Experimentally, Na3Sb (hexagonal, P63/mmc) has a band gap of 1.1 eV (n-type photocathode). With DFT (PBEsol), we obtain for hexagonal trisodium antimonide (space group P6₃/mmc) (at p = 8 GPa) a computed lowest direct band-gap energy E_dir of 1.082 eV.
With vdW-DF-cx, we obtain for LiCuBi (space group F-43m) an enthalpy of formation of 0.1 eV atom⁻¹.
Calculations on NiMnK₂F₆ (space group R3m) with PBE+U yield an enthalpy of formation of -2.8 eV atom⁻¹.
When unstrained LiAlO2 (P41212) is measured, the volume is 10.43 Å³/atom (345 K, diffraction). With DFT (PBEsol), we obtain for α-LiAlO2 (space group R-3m) (-1.2% biaxial strain in the (0001) plane) a cell volume per atom of 8 A^3/atom.
Calculations on ordered Cd₀.₅Zn₀.₅S (space group P3m1) (+0.5% (0001) biaxial strain) with DFT (PBEsol) yield a (0001) out-of-plane strain of -0.376 %.
With GW (G0W0 from PBE), we obtain for tantalum dioxide bromide (space group P4/mmm) a computed lowest direct band-gap energy E_dir of 3.360 eV.
Experiment gives unstrained BeO (P42/mnm) a volume of 6.97 Å³/atom (diffraction). Calculations on β-beryllium monoxide (-2% (001) biaxial strain) with DFT (r2SCAN) yield a cell volume per atom of 7 A^3/atom.
With PBE0@PBE, we obtain for Zr₂LaNaO₆ (space group Imm2) a computed lowest direct band-gap energy E_dir of 6.511 eV.
Calculations on Ga₄Te₂SeS (space group P3m1) with DFT (LDA) yield a cell volume per atom of 26 A^3/atom.
In experiments on BN (h-BN, P63/mmc), the band gap is 5.97 eV (approximate). With GW (G0W0 from PBE), we obtain for wurtzite boron nitride a computed bandgap energy of 6.7 eV.
Calculations on CoIn₂Li₃O₆ (space group C2/m) with DFT (LDA) (remark: doubtful: it includes the strain energy of another functional's geometry) yield an enthalpy of formation of -1.9 eV atom⁻¹.
With PET-MAD-S 1.6 (machine-learned potential), we obtain for SnCdSeTe (space group Pmm2) a lowest zone-center optical phonon frequency (negative if imaginary) of 49.19 cm⁻¹.